Calculated properties

Formula, Space group, System, experiment, Method, Result
PrPd5Zn2, I4/mmm, (001) surface, -, GGA-PBEsol, surface energy γ 1.5 J/m^2
Au2GaAl3, Pn-3m, -, -, "r2SCAN, for the best-conducting or the mean polarisation", ħω_p of the lowest plasmon (most conductive polarisation or polarisation average) 2.11 eV
ScMo3C4, Pm-3m, -, -, GGA-PBE, computed E_g 0.0 eV
HfPtO₄, Cmmm, -, -, r2SCAN meta-GGA, energy above the lowest-energy combination of other phases 54 meV per atom
Cs₂Ge₂Se₅, C2/c, temperature: 300, -, "Boltzmann equation in PET-MAD, on a structure that the potential relaxed and DFT didn't", "ratio of coherences' conductivity κ_C to total lattice thermal conductivity at 300 K (Boltzmann equation, machine-learned force field) 55 %; MLIP-BTE ratio of four-phonon to total scattering for heat-conducting modes at T = 300 K 16 %; Λ_50 at 300 K (phonon BTE, MLIP) 7.4 nm"
BeSrH₄, I4₁/amd, -, -, r2SCAN+rVV10, computed E_g 2.9 eV
In₈RhLu₂, P4/mmm, -, -, r2SCAN meta-GGA, magnetic moment 0.0 μB per atom
MoP₂ (molybdenum diphosphide), P6₃/mmc, -, -, r2SCAN meta-GGA, calculated density 5.31 g/cc; energy above the lowest-energy combination of other phases 32 meV per atom; cohesive energy per atom 4.66 eV atom⁻¹
Sc₂BC₂, I4/mmm, -, -, "phonons alone in r2SCAN, at 300 K", electronic mean free path ℓ at T = 300 K calculated with r²SCAN 8.0 nm
KIO₃ (potassium iodate), R-3, -, -, r2SCAN meta-GGA, magnetic moment 0.0 μB per atom
ZnB₂H₈, I4₁22, -, -, r2SCAN meta-GGA, enthalpy of formation -0.1 eV atom⁻¹
Be₂Pd₂Ge, I4/mmm, -, -, r2SCAN meta-GGA, calculated density 7.80 g/cc; energy above the lowest-energy combination of other phases 243 meV per atom; cohesive energy per atom 4.15 eV atom⁻¹; D(E_F) 0.31 per eV per atom
Tl₂PtCl₆ (thallium chloroplatinate), Fm-3m, "temperature: 600, doping: 21", -, a relaxation time of 10 fs in r2SCAN with spin-orbit coupling, "n-type PF_max (600 K, τ = 10 fs) 23.5 μW/(cm K²); p-type PF_max (600 K, τ = 10 fs) 40.6 μW/(cm K²)"
BiSbIBr, C2/m, -, -, r2SCAN+D4, enthalpy of formation -0.3 eV atom⁻¹
ferruccite (sodium fluoroborate), -, -, volume = 12.11 Å³/atom (diffraction), r2SCAN meta-GGA, volume per atom 12 Å³/atom
Br₂I₂Cl₂, P-1, -, -, HSE06+D3, enthalpy of formation -0.1 eV atom⁻¹